{"compound": "CdHf2O5 (cadmium hafnium oxide)", "space_group": "No. 14", "method": "a learned potential, on a structure that the potential relaxed and DFT didn't", "volume by a learned potential, on a structure that it relaxed and DFT didn't [Å³ per atom]": 10.90, "formation energy by a learned potential, on a structure that it relaxed and DFT didn't [eV per atom]": -3.183, "energy above rivals by a learned potential, on a structure that it relaxed and DFT didn't [meV per atom]": 74}
{"compound": "LiSr4CuNi2N4", "space_group": "No. 65", "method": "a learned potential, on a structure that the potential relaxed and DFT didn't", "volume by a learned potential, on a structure that it relaxed and DFT didn't [Å³ per atom]": 17.30, "formation energy by a learned potential, on a structure that it relaxed and DFT didn't [eV per atom]": -0.526, "energy above rivals by a learned potential, on a structure that it relaxed and DFT didn't [meV per atom]": 42}
{"compound": "Cs2SrBi2O7 (cesium strontium bismuth oxide)", "space_group": "No. 5", "method": "a learned potential, on a structure that the potential relaxed and DFT didn't", "volume by a learned potential, on a structure that it relaxed and DFT didn't [Å³ per atom]": 20.78, "formation energy by a learned potential, on a structure that it relaxed and DFT didn't [eV per atom]": -1.487, "energy above rivals by a learned potential, on a structure that it relaxed and DFT didn't [meV per atom]": 102}
{"compound": "TaAl", "space_group": "I41/amd", "method": "a learned potential, on a structure that the potential relaxed and DFT didn't", "volume by a learned potential, on a structure that it relaxed and DFT didn't [Å³ per atom]": 16.61, "formation energy by a learned potential, on a structure that it relaxed and DFT didn't [eV per atom]": -0.218, "energy above rivals by a learned potential, on a structure that it relaxed and DFT didn't [meV per atom]": 84, "lab value": "TaAl (phase not stated): formation enthalpy = -19.2 kcal/mol (298 K)"}
{"compound": "CaSi2P2O2", "space_group": "No. 43", "method": "a learned potential, on a structure that the potential relaxed and DFT didn't", "volume by a learned potential, on a structure that it relaxed and DFT didn't [Å³ per atom]": 16.86, "formation energy by a learned potential, on a structure that it relaxed and DFT didn't [eV per atom]": -1.805, "energy above rivals by a learned potential, on a structure that it relaxed and DFT didn't [meV per atom]": 31}
{"compound": "SrHfAs2", "space_group": "R-3m", "method": "a learned potential, on a structure that the potential relaxed and DFT didn't", "volume by a learned potential, on a structure that it relaxed and DFT didn't [Å³ per atom]": 24.21, "formation energy by a learned potential, on a structure that it relaxed and DFT didn't [eV per atom]": -1.297, "energy above rivals by a learned potential, on a structure that it relaxed and DFT didn't [meV per atom]": -78}
{"compound": "Sc2Te3 (scandium(III) telluride)", "space_group": "No. 151", "method": "a learned potential, on a structure that the potential relaxed and DFT didn't", "volume by a learned potential, on a structure that it relaxed and DFT didn't [Å³ per atom]": 29.00, "formation energy by a learned potential, on a structure that it relaxed and DFT didn't [eV per atom]": -1.368, "energy above rivals by a learned potential, on a structure that it relaxed and DFT didn't [meV per atom]": 46, "lab value": "Sc2Te3 (Fddd): volume = 29.41 Å³/atom (298 K, diffraction)"}
{"compound": "Ca4ScAsS4", "space_group": "No. 87", "method": "a learned potential, on a structure that the potential relaxed and DFT didn't", "volume by a learned potential, on a structure that it relaxed and DFT didn't [Å³ per atom]": 22.26, "formation energy by a learned potential, on a structure that it relaxed and DFT didn't [eV per atom]": -2.194, "energy above rivals by a learned potential, on a structure that it relaxed and DFT didn't [meV per atom]": 89}
{"compound": "NiSe (nickel(II) selenide)", "space_group": "No. 194", "method": "a learned potential, on a structure that the potential relaxed and DFT didn't", "volume by a learned potential, on a structure that it relaxed and DFT didn't [Å³ per atom]": 15.10, "formation energy by a learned potential, on a structure that it relaxed and DFT didn't [eV per atom]": -0.345, "energy above rivals by a learned potential, on a structure that it relaxed and DFT didn't [meV per atom]": 40, "lab value": "NiSe (phase not stated): formation enthalpy = -14.1 kcal/mol, or -0.306 eV/atom (298 K)"}
{"compound": "Hf3IrO4H4", "space_group": "P4/mmm", "method": "a learned potential, on a structure that the potential relaxed and DFT didn't", "volume by a learned potential, on a structure that it relaxed and DFT didn't [Å³ per atom]": 9.12, "formation energy by a learned potential, on a structure that it relaxed and DFT didn't [eV per atom]": -1.948, "energy above rivals by a learned potential, on a structure that it relaxed and DFT didn't [meV per atom]": 188}
{"compound": "TiFe4Si3", "space_group": "R-3m", "method": "a learned potential, on a structure that the potential relaxed and DFT didn't", "volume by a learned potential, on a structure that it relaxed and DFT didn't [Å³ per atom]": 10.85, "formation energy by a learned potential, on a structure that it relaxed and DFT didn't [eV per atom]": -0.482, "energy above rivals by a learned potential, on a structure that it relaxed and DFT didn't [meV per atom]": 11}
{"compound": "K4Fe3AlO8 (potassium iron aluminum oxide)", "space_group": "No. 9", "method": "a learned potential, on a structure that the potential relaxed and DFT didn't", "volume by a learned potential, on a structure that it relaxed and DFT didn't [Å³ per atom]": 14.74, "formation energy by a learned potential, on a structure that it relaxed and DFT didn't [eV per atom]": -2.065, "energy above rivals by a learned potential, on a structure that it relaxed and DFT didn't [meV per atom]": 32}
{"compound": "Zr2Mn3Bi", "space_group": "P63/mmc", "method": "a learned potential, on a structure that the potential relaxed and DFT didn't", "volume by a learned potential, on a structure that it relaxed and DFT didn't [Å³ per atom]": 17.41, "formation energy by a learned potential, on a structure that it relaxed and DFT didn't [eV per atom]": -0.123, "energy above rivals by a learned potential, on a structure that it relaxed and DFT didn't [meV per atom]": 138}
{"compound": "Y8Co10Si2H13", "space_group": "No. 115", "method": "a learned potential, on a structure that the potential relaxed and DFT didn't", "volume by a learned potential, on a structure that it relaxed and DFT didn't [Å³ per atom]": 12.18, "formation energy by a learned potential, on a structure that it relaxed and DFT didn't [eV per atom]": -0.538, "energy above rivals by a learned potential, on a structure that it relaxed and DFT didn't [meV per atom]": 65}
{"compound": "NiZrO3 (nickel zirconium oxide)", "space_group": "No. 62", "method": "a learned potential, on a structure that the potential relaxed and DFT didn't", "volume by a learned potential, on a structure that it relaxed and DFT didn't [Å³ per atom]": 10.24, "formation energy by a learned potential, on a structure that it relaxed and DFT didn't [eV per atom]": -2.714, "energy above rivals by a learned potential, on a structure that it relaxed and DFT didn't [meV per atom]": 63}
{"compound": "SrBC2", "space_group": "P4/mbm", "method": "a learned potential, on a structure that the potential relaxed and DFT didn't", "volume by a learned potential, on a structure that it relaxed and DFT didn't [Å³ per atom]": 13.51, "formation energy by a learned potential, on a structure that it relaxed and DFT didn't [eV per atom]": -0.237, "energy above rivals by a learned potential, on a structure that it relaxed and DFT didn't [meV per atom]": 76}
{"compound": "RuIn2", "space_group": "Fddd", "method": "a learned potential, on a structure that the potential relaxed and DFT didn't", "volume by a learned potential, on a structure that it relaxed and DFT didn't [Å³ per atom]": 17.93, "formation energy by a learned potential, on a structure that it relaxed and DFT didn't [eV per atom]": -0.052, "energy above rivals by a learned potential, on a structure that it relaxed and DFT didn't [meV per atom]": 135}
{"compound": "Zn3As2 (zinc arsenide)", "space_group": "No. 122", "method": "a learned potential, on a structure that the potential relaxed and DFT didn't", "volume by a learned potential, on a structure that it relaxed and DFT didn't [Å³ per atom]": 20.06, "formation energy by a learned potential, on a structure that it relaxed and DFT didn't [eV per atom]": -0.175, "energy above rivals by a learned potential, on a structure that it relaxed and DFT didn't [meV per atom]": 44, "lab value": "Zn3As2 (I41/acd): formation enthalpy = -136.4 kJ/mol (emf of a molten-salt cell); Zn3As2 (Pn-3m): volume = 19.61 Å³/atom (diffraction)"}
{"compound": "Y-Co-Tl-Ga compound Y4Co4Tl3Ga", "space_group": "No. 25", "method": "a learned potential, on a structure that the potential relaxed and DFT didn't", "volume by a learned potential, on a structure that it relaxed and DFT didn't [Å³ per atom]": 20.13, "formation energy by a learned potential, on a structure that it relaxed and DFT didn't [eV per atom]": -0.371, "energy above rivals by a learned potential, on a structure that it relaxed and DFT didn't [meV per atom]": 36}
{"compound": "Ag14Sn6Te19 (silver tin telluride)", "space_group": "No. 200", "method": "a learned potential, on a structure that the potential relaxed and DFT didn't", "volume by a learned potential, on a structure that it relaxed and DFT didn't [Å³ per atom]": 42.93, "formation energy by a learned potential, on a structure that it relaxed and DFT didn't [eV per atom]": 0.095, "energy above rivals by a learned potential, on a structure that it relaxed and DFT didn't [meV per atom]": 250}
{"compound": "Rh3PtIn2Sb2", "space_group": "Pm", "method": "a learned potential, on a structure that the potential relaxed and DFT didn't", "volume by a learned potential, on a structure that it relaxed and DFT didn't [Å³ per atom]": 18.56, "formation energy by a learned potential, on a structure that it relaxed and DFT didn't [eV per atom]": -0.494, "energy above rivals by a learned potential, on a structure that it relaxed and DFT didn't [meV per atom]": 61}
{"compound": "CuCd4O5 (copper cadmium oxide)", "space_group": "No. 2", "method": "a learned potential, on a structure that the potential relaxed and DFT didn't", "volume by a learned potential, on a structure that it relaxed and DFT didn't [Å³ per atom]": 12.15, "formation energy by a learned potential, on a structure that it relaxed and DFT didn't [eV per atom]": -1.139, "energy above rivals by a learned potential, on a structure that it relaxed and DFT didn't [meV per atom]": 60}
{"compound": "RbMgScS3 (rubidium magnesium scandium sulfide)", "space_group": "No. 63", "method": "a learned potential, on a structure that the potential relaxed and DFT didn't", "volume by a learned potential, on a structure that it relaxed and DFT didn't [Å³ per atom]": 24.17, "formation energy by a learned potential, on a structure that it relaxed and DFT didn't [eV per atom]": -1.846, "energy above rivals by a learned potential, on a structure that it relaxed and DFT didn't [meV per atom]": 72}
{"compound": "SnS3 (tin sulfide)", "space_group": "No. 4", "method": "a learned potential, on a structure that the potential relaxed and DFT didn't", "volume by a learned potential, on a structure that it relaxed and DFT didn't [Å³ per atom]": 23.85, "formation energy by a learned potential, on a structure that it relaxed and DFT didn't [eV per atom]": -0.351, "energy above rivals by a learned potential, on a structure that it relaxed and DFT didn't [meV per atom]": 39}